Simulation summary

- antiperovskite NNi3Zn: PBE rigidity modulus 69 GPa, Young modulus 186 GPa
- monoclinic Ba3CoCuO8V (Cm, monoclinic): r2SCAN calculated band gap 0.5 eV
- monoclinic Br6Mg2Zr (P21/m, monoclinic): r²SCAN+rVV10 energy change ΔE on giving off solid Br 2.14 eV/atom, relative mass loss Δm/m_0 for the first Br removal step 12.9 %
- tetragonal Hg6Te7Tl2 (P-421m, tetragonal): r2SCAN heat of formation -0.2 eV/atom
- MgCuAl2 (Cmcm), compare: elements: PBEsol GGA-PBEsol atomic volume 16.17 Å3/atom, energy of formation ΔE_f (GGA-PBEsol) -0.183 eV/atom; vs experiment: volume 16.55 Å³/atom (diffraction), formation enthalpy -63.22 kJ/mol, or -0.1638 eV/atom
- rhombohedral CrF6Ru (R-3, rhombohedral): r²SCAN+U heat of formation -2.4 eV/atom
- tetragonal rubidium tetrafluoroaluminate (RbAlF4) (I41/a, tetragonal): PBE V/N 19 Å3/atom; vs experiment: RbAlF4 (P4/mbm): volume 13.75 Å³/atom (diffraction)
- rhombohedral BrEu2P (R-3m, rhombohedral): r²SCAN+rVV10 heat of formation -1.8 eV/atom
- monoclinic C2K2NiO6 (C2/m, monoclinic): PBE V/N 16 Å3/atom
- BiCu2Pd4O8 (I4/mmm): r2SCAN heat of formation -0.7 eV/atom
- rhombohedral CeLu (R-3m, rhombohedral): r2SCAN calculated band gap 0.0 eV
- CdMn2O4 (I41/a): r²SCAN+U calculated band gap 1.1 eV
- triclinic CuFe2Li6O10 (P-1, triclinic): r²SCAN+U calculated band gap 0.5 eV
- hexagonal GdHS (P63/mmc, hexagonal): PBE maximum local magnetic moment 6.76 μB, J_s 0.00 T, energy gain of the FM state over the most stable alternative spin configuration -8 meV per magnetic atom
- C11b niobium disilicide (I4/mmm, tetragonal): PBE density 5.56 g/cc, decomposition energy ΔE_d (compound minus competing phases) 104 meV per atom, cohesion energy 5.82 eV/atom, electronic density of states at the Fermi level N(E_F) 0.31 per eV per atom; vs experiment: NbSi2 (C40, P6222): density 5.66 g/cm³
- monoclinic NaS2V (Cm, monoclinic): r²SCAN+rVV10 maximum local magnetic moment 1.77 μB, J_s 0.33 T, energy gain of the FM state over the most stable alternative spin configuration 1 meV per magnetic atom
- trigonal Be2GaPTe2 (P3m1, trigonal): r2SCAN heat of formation -0.5 eV/atom
- rhombohedral magnesium metastannate (MgSnO3) (R3c, rhombohedral): r2SCAN heat of formation -2.3 eV/atom
- rhombohedral NaNi2O4 (R-3m, rhombohedral): r²SCAN+U density 4.43 g/cc, decomposition energy ΔE_d (compound minus competing phases) 13 meV per atom
- orthorhombic Co8Ge3Mn5 (Cmmm, orthorhombic): r2SCAN maximum local magnetic moment 3.21 μB, J_s 1.46 T, magnitude of the spin polarisation P at the Fermi energy 90 %, energy gain of the FM state over the most stable alternative spin configuration 69 meV per magnetic atom
- monoclinic BaCrO6Te (P21, monoclinic): r²SCAN+U calculated band gap 2.7 eV
- orthorhombic B6EuW2 (Immm, orthorhombic): PBE V/N 11 Å3/atom
- tetragonal Ga2MgY2 (P4/mbm, tetragonal): r2SCAN heat of formation -0.6 eV/atom
- monoclinic NaO6TiV2 (C2/m, monoclinic), element: Na: r²SCAN+U calculated E_g (Na fully extracted) 1.16 eV
- tetragonal LaSbSe (P4/nmm, tetragonal): PBE density 6.63 g/cc, decomposition energy ΔE_d (compound minus competing phases) -99 meV per atom, cohesion energy 4.71 eV/atom, electronic density of states at the Fermi level N(E_F) 0.10 per eV per atom
- trigonal Br2OV2 (P-3m1, trigonal): r²SCAN+rVV10 V/N 18 Å3/atom
- trigonal Hf3Os5Sc4 (P3m1, trigonal): r2SCAN net spin moment 0.0 Bohr magnetons per atom
- hexagonal EuGa4Yb (P-6m2, hexagonal): r2SCAN density 7.88 g/cc, decomposition energy ΔE_d (compound minus competing phases) 4 meV per atom, cohesion energy 3.24 eV/atom, electronic density of states at the Fermi level N(E_F) 0.23 per eV per atom
- tetragonal K2Na4Te3 (I4/mmm, tetragonal): HSE06 calculated minimum direct band gap 2.78 eV
- tetragonal B4CeOs4 (P42/nmc, tetragonal): r2SCAN heat of formation -0.4 eV/atom
- cubic lithium pertechnetate (LiTcO4) (Fd-3m, cubic): a learned potential, quasi-harmonic to first order, on a structure that the potential relaxed and DFT didn't coefficient of linear thermal expansion parallel to c at 300 K (machine learning force field) 17.3 ppm/K
- monoclinic molybdenum pentoxide (Mo2O5) (C2/c, monoclinic): r²SCAN+U maximum local magnetic moment 1.09 μB, J_s 0.00 T, magnitude of the spin polarisation P at the Fermi energy 0.0 %, energy gain of the FM state over the most stable alternative spin configuration -5 meV per magnetic atom